Crystal & Symmetry & System & Method & Remark & Result & experiment \\
\hline
In$_{2}$SSe$_{2}$ & #71 & - & LDA & - & density of states within about 0.2 eV of the Fermi level 0.182 states/eV per atom & - \\
TiHfTaSe6 & P3m1 & - & HSE06 & - & density of states within about 0.2 eV of the Fermi level 0.276 states/eV per atom & - \\
TiNi$_{6}$Ga intermetallic & #123 & +3.6% shear, axes [100] and [001] & HLE17 & - & density of states within about 0.2 eV of the Fermi level 0.564 states/eV per atom & - \\
HfS$_{2}$Br$_{2}$ & #12 & +4.5% biaxial strain parallel to (001) & rev-vdW-DF2 & - & mean in-plane stress, positive in tension 3.469 GPa & - \\
A15 V$_{3}$Au & - & [001] axis strained uniaxially by -0.5% & AM05 & - & density of states within about 0.2 eV of the Fermi level 1.796 states/eV per atom & - \\
MnAuNiAl & Pmmm & on the lattice of MnRhNiAl & rMS-RPBEl & - & magnetic moment 1.00 μB per atom & - \\
Ti$_{2}$AuAg intermetallic & #139 & - & LDA & doubtful: it includes the strain energy of another functional's geometry & formation energy -0.19 eV per atom & - \\
Ti$_{2}$MoCo intermetallic & #225 & - & LAK & - & density of states within about 0.2 eV of the Fermi level 0.894 states/eV per atom; mean Fermi velocity 3.359 10⁵ m/s & - \\
lanthanum scandium oxide (LaSc$_{3}$O$_{6}$) & #44 & -0.5% biaxial strain parallel to (010) & PBEsol & - & electron effective mass 1.66 electron masses & - \\
cesium barium lead telluride (Cs$_{2}$BaPb$_{2}$Te$_{4}$) & #12 & +1.2% shear, axes [001] and [010] & GW (G₀W₀@HSE06) & - & computed band gap 1.68 eV & - \\
C$_{8}$O$_{4}$Te$_{2}$ & #58 & - & HSE06+D3 & - & volume 17.0 Å³ per atom & - \\
NaP$_{3}$O$_{8}$ & #12 & [001] axis strained uniaxially by -3% & HSE06 & - & lattice constant a 7.577 Å; lattice constant b 4.846 Å; lattice constant c 7.259 Å; density 3.041 g/cm³; mean distance to the nearest neighbour 1.602 Å; shortest distance from P to its first shell of neighbours 1.460 Å & - \\
Ca2Y3TiO8 & Cm & - & MACE-MPA-0 (machine-learned potential) & - & shear modulus (Hill average) 52.70 GPa; Young's modulus (Hill average) 138.4 GPa; Poisson's ratio (Hill average) 0.313; longitudinal speed of sound in a polycrystal 6.524 km/s; transverse speed of sound in a polycrystal 3.404 km/s; elastic Debye temperature 474.7 K & - \\
beryllium cadmium mercury selenide (Be$_{2}$CdHgSe$_{4}$) & #121 & - & PBEsol & - & lowest optical phonon at the zone centre (negative if imaginary) 54.17 cm⁻¹ & - \\
platinum copper phosphide (Pt$_{5}$CuP) & #123 & uniaxial ε_[100] = +2.4%, ε$_{⊥}$ = 0 & WC & - & computed band gap 0.00 eV & - \\
Pt$_{2}$CoAl$_{3}$ intermetallic & #123 & - & PBEsol & - & volume 13.3 Å³ per atom & - \\
Cu$_{3}$AsCl$_{3}$ & #6 & - & PBEsol & - & bulk modulus 32 GPa & - \\
Ta$_{8}$Nb$_{3}$ intermetallic & #12 & -2% biaxial strain parallel to (001) & PBEsol & - & volume 17.3 Å³ per atom & - \\
In4AlP2Sb3 & Imm2 & - & r2SCAN & - & bulk modulus 55 GPa & - \\
HgZn3S4 & P3m1 & - & HSE06 & - & computed smallest direct gap 1.884 eV; hole mass (harmonic mean over directions) 0.532 m_e & - \\
L12 YAl3 & Pm-3m & - & r2SCAN & - & lowest optical phonon at the zone centre (negative if imaginary) 179.2 cm⁻¹ & - \\
sodium silver fluoride (NaAgF$_{2}$) & #51 & - & SevenNet-0 (machine-learned potential) & - & formation energy -1.79 eV per atom & - \\
Ba3WO6 & Fm-3m & - & HSE06@PBE & - & computed smallest direct gap 4.446 eV & - \\
La$_{2}$Pd$_{4}$As$_{3}$Sb & #115 & - & LDA & - & computed band gap 0.00 eV & - \\
SRO & #140 & under an applied pressure of 1.5 GPa & BEEF-vdW & - & density of states within about 0.2 eV of the Fermi level 0.370 states/eV per atom; spin polarisation near the Fermi level -57.54 %; largest spin moment on one atom 1.402 μB & SrRuO3 (perovskite, Pnma) at ambient pressure: ordered moment = 1.4 μB (for Ru, neutron diffraction) \\
Cu$_{4}$Cd$_{2}$SnSiS$_{2}$Se$_{6}$ & #8 & uniaxial ε_[001] = +3%, ε$_{⊥}$ = 0 & HSE06 & - & mean distance to the nearest neighbour 2.379 Å; shortest distance from Sn to its first shell of neighbours 2.437 Å; longest distance from Sn to its first shell of neighbours 2.553 Å & - \\
Zn$_{3}$SbI$_{3}$ & #6 & - & PBEsol & - & formation energy -0.46 eV per atom & - \\
MgIrRuCoC & Pmmm & - & HSE06 & - & elastic Debye temperature 543.4 K & - \\
titanium zirconium carbide (Ti$_{4}$ZrC$_{4}$) & #87 & - & PET-MAD-S 1.6 (machine-learned potential) & - & elastic constant C44 109.3 GPa; Poisson's ratio (Hill average) 0.225; longitudinal speed of sound in a polycrystal 8.246 km/s; transverse speed of sound in a polycrystal 4.911 km/s; elastic Debye temperature 706.5 K & - \\
SiSe2 & Ibam & +0.75% uniaxial strain along [100] & SevenNet-l3i5+D3(BJ) (machine-learned potential) & - & volume 26.5 Å³ per atom & unstrained SiSe2 (Ibam): volume = 28.28 Å³/atom (diffraction) \\
CoNi2In & P4/mmm & - & PBEsol & without LO-TO splitting & highest zone-center phonon 246 cm⁻¹ & - \\
VSSe & #8 & (010)-layered antiferromagnetic order & MS0 & - & magnetic moment 0.00 μB per atom & - \\